| Crystal | Symmetry | Case | Method | Remark | Result | experimental value |
|---|---|---|---|---|---|---|
| monoclinic Y4SeTe5 | No. 12 | - | GGA-PBEsol | - | volume 32.1 Å³/atom | - |
| tetragonal Nb3Te2 | No. 139 | uniaxial [110] strain of +1.5%, laterally clamped | rev-vdW-DF2 | - | density of states within about 0.2 eV of the Fermi level 0.525 states/eV per atom; energy relative to the unstrained cell 2.947 meV/atom; uniaxial stress, positive in tension 3.026 GPa | - |
| BaAgPb6 | P4/mmm | on the lattice of BaAgIn6 | DFT-LDA | doubtful | density of states within about 0.2 eV of the Fermi level 0.343 states/eV per atom | - |
| tetragonal MnZn2InN | No. 123 | in the unit cell of MnCo2InN | HSE06 hybrid DFT | - | calculated band gap 0.00 eV | - |
| monoclinic Cu2SiTe3 | No. 8 | - | GGA-PBEsol | - | density of states within about 0.4 eV of the Fermi level 0.340 states/eV per atom | - |
| Sn2Ge7Si | Cm | - | r2SCAN meta-GGA | - | formation energy 0.04 eV/atom | - |
| trigonal Cs2NiTeO6 | No. 164 | - | HSE06 hybrid DFT | - | volume 18.6 Å³/atom | - |
| trigonal Sc4Sb2GeP | No. 164 | - | MACE-MPA-0 (machine-learned potential) | - | lowest optical phonon at the zone centre (negative if imaginary) 72.42 cm⁻¹ | - |
| TlAuSe | Cmcm | - | GGA-PBEsol | - | calculated smallest direct gap 0.407 eV | - |
| trigonal Hg2Zn4S3Se3 | No. 156 | - | Stillinger-Weber (force field) | - | bulk modulus 73 GPa | - |
| ScSiS3 | P-31m | - | rVV10 | - | elastic constant C33 37.88 GPa; elastic constant C44 6.70 GPa; Poisson's ratio (Hill average) 0.267 | - |
| trigonal Hf4SnS4Se6 | No. 156 | +1% strain applied along the [1-100] axis | rev-vdW-DF2 | - | calculated band gap 0.24 eV | - |
| hexagonal BaRh3Zn2 | No. 191 | - | vdW-DF-C09 | - | calculated band gap 0.00 eV | - |
| rhombohedral GaAl4PAs4 | No. 160 | - | MACE-MPA-0 (machine-learned potential) | - | shear modulus (Hill average) 36.64 GPa; Young's modulus (Hill average) 95.81 GPa; elastic constant C11 141.6 GPa; elastic constant C12 59.68 GPa; elastic constant C13 48.99 GPa; elastic constant C33 148.1 GPa | - |
| monoclinic KCN5O2 | No. 9 | biaxially strained by -0.5% in the (001) plane | HSE06 hybrid DFT | - | calculated smallest direct gap 4.343 eV; energy relative to the unstrained cell 0.164 meV/atom; mean in-plane stress, positive in tension -0.085 GPa | - |
| monoclinic PbMg2SeTe2 | No. 8 | - | r²SCANh | - | calculated band gap 2.11 eV | - |
| orthorhombic TaNbMn2Cr2 | No. 44 | in the unit cell of TaNbV2Cr2 | v2-sregTM | - | density of states within about 0.2 eV of the Fermi level 1.097 states/eV per atom; spin polarisation near the Fermi level 27.15 %; largest spin moment on one atom 1.629 μB | - |
| cubic CdZn7 | No. 225 | - | GGA-PBEsol | without LO-TO splitting | highest zone-center phonon 196 cm-1 | - |
| orthorhombic Ca2Co2SiN | No. 71 | -1.5% biaxial strain parallel to (010), zero out-of-plane strain | GGA-PBEsol | - | density of states within about 0.2 eV of the Fermi level 0.512 states/eV per atom; energy relative to the unstrained cell 5.128 meV/atom; mean in-plane stress, positive in tension -3.420 GPa | - |
| triclinic C26H8I2F14N2O4 | No. 2 | - | GW (G0W0@PBEsol) | - | calculated band gap 3.37 eV | - |
| triclinic Ga5NPAs3 | No. 1 | P1 configuration, 40% heteroatomic pairs | PET-OMat-S (machine-learned potential) | - | energy relative to the Cm order with 42% unlike pairs 3.199 meV/atom | - |
| tetragonal Hf3Ge2 | No. 127 | - | GGA-PBEsol | - | density of states within about 0.2 eV of the Fermi level 0.692 states/eV per atom | - |
| tetragonal MnAu4Mg3 | No. 139 | biaxially strained by +2.25% in the (001) plane | vdW-DF-C09 | - | density of states within about 0.2 eV of the Fermi level 0.352 states/eV per atom; spin polarisation near the Fermi level -18.20 %; largest spin moment on one atom 3.858 μB | - |
| LiBi3O8 | C2/m | - | HSE06 hybrid DFT | doubtful: it includes the strain energy of another functional's geometry | formation energy -0.68 eV/atom | - |
| B2 TaRu | No. 221 | at p = 4.5 GPa | AM05+SOC | - | density of states within about 0.2 eV of the Fermi level 1.489 states/eV per atom; mean Fermi velocity 3.456 10⁵ m/s | - |
| fcc Rh | - | uniaxial [111] strain of +2.4%, laterally clamped | MEAM (force field) | - | energy relative to the unstrained cell 12.30 meV/atom; uniaxial stress, positive in tension 11.63 GPa | - |
| elpasolite Cs2KCrF6 | - | - | GGA-PBEsol | - | bulk modulus 39 GPa | - |
| orthorhombic SbF3 | No. 40 | - | rev-vdW-DF2 | doubtful | lattice constant b 7.365 Å; lattice constant c 4.823 Å | a = 7.26, b = 7.46, c = 4.95 Å (diffraction, on the paper's own axes) |
| orthorhombic BaSrHfS4 | No. 65 | biaxially strained by +0.5% in the (001) plane | HSE06 hybrid DFT | - | volume 26.9 Å³/atom | - |
| cubic Fe3CoN4 | No. 215 | biaxially strained by +1% in the (001) plane | r2SCAN meta-GGA | - | density 6.248 g/cm³; mean distance to the nearest neighbour 1.822 Å; shortest distance from Fe to its first shell of neighbours 1.817 Å; longest distance from Fe to its first shell of neighbours 1.819 Å; strain normal to the (001) plane -1.283 % | - |
| trigonal Fe2Co3Pt | No. 164 | +2.4% strain applied along the [0001] axis | r²SCAN+rVV10 | - | magnetic moment 1.90 μB/atom | - |
| cubic CuGaF4 | No. 215 | at p = 4 GPa | MS2 | - | volume 14.2 Å³/atom | - |